Calculated properties

We ran PBEsol on orthorhombic Rh-Ni compound Rh₂Ni₃ (Immm, No. 71) (-0.5% (100) biaxial strain) and found that its lowest ω_opt(Γ) (< 0 if imaginary) is 106.9 cm⁻¹.
When rhombohedral Al₇As₃Sb₄ (R3m, No. 160) is calculated with PET-MAD-S 1.6+D3(BJ) (machine-learned potential), the G_VRH is 32.86 GPa, the Young's modulus E in the Hill approximation is 83.07 GPa, the c11 is 106.4 GPa, the c12 is 37.35 GPa, the c13 is 29.90 GPa and the c33 is 121.6 GPa.
We ran r2SCAN on Ca4PbO5 (I4/m) and found that its ΔEf is -2.76 eV/atom.
We ran HSE06 on orthorhombic V-Ru compound V₃Ru (Immm, No. 71) and found that its lowest ω_opt(Γ) (< 0 if imaginary) is 196.0 cm⁻¹.
We ran DD-PBE0 on orthorhombic gallium aluminum nitride GaAl₂N₃ (Imm2, No. 44) (under 20 GPa pressure) and found that its calculated energy band gap is 5.14 eV. As measured, GaAl2N3 (alloy, P63mc) has a band gap of 4.87 eV (film, optical transmittance and reflectance).
We ran LDA (VWN) on NbAgCo4 (F-43m) and found that its density of states within about 0.2 eV of the Fermi energy is 1.467 states/eV per atom, its near-EF spin polarization is -54.02 % and its largest on-site spin moment is 0.744 Bohr magnetons.
When YIn2Sc3O6 (C2/m) is calculated with r2SCAN, the density of states within about 0.4 eV of the Fermi energy is 0.319 states/eV per atom, the highest Γ-point phonon frequency of the simulation cell is 621.5 cm⁻¹ and the YScO₂–InScO₂ mixing energy (R-3m endmembers as reference) is 22.32 meV/atom.
We ran PBEsol on tetragonal Ag-Au-In compound AgAu₂In (P4/mmm, No. 123) and found that its Debye temperature from elastic constants is 150.2 K.